Simulation summary

formula  symmetry  method  cell volume per atom [Å3/atom]  expt.
lead tetraborate  Pmn2$_{1}$, no. 31  DFT-PBE  8.8  volume = 8.58 Å³/atom (293 K, diffraction)
crednerite (CuMnO$_{2}$)  -  PBE+U  12.2  volume = 11.38 Å³/atom (diffraction)
1T-zirconium disulfide  P$\bar{3}$m1, no. 164  vdW-DF2  24.9  -
cesium lithium sulfate  Pnma, no. 62  r2SCAN+D4  15.9  volume = 16.25 Å³/atom (diffraction)
body-centered cubic sodium  -  r2SCAN+rVV10  37.3  volume = 39.49 Å³/atom (293 K, diffraction)
rock-salt sodium bromide  -  DFT-PBE  27.5  volume = 26.65 Å³/atom (305 K, diffraction)
lithium oxide  Fm$\bar{3}$m, no. 225  HSE06+D3  7.4  volume = 8.18 Å³/atom (diffraction)
orthorhombic Ag$_{8}$GeS$_{6}$  -  r2SCANh  20.2  volume = 19.99 Å³/atom (diffraction)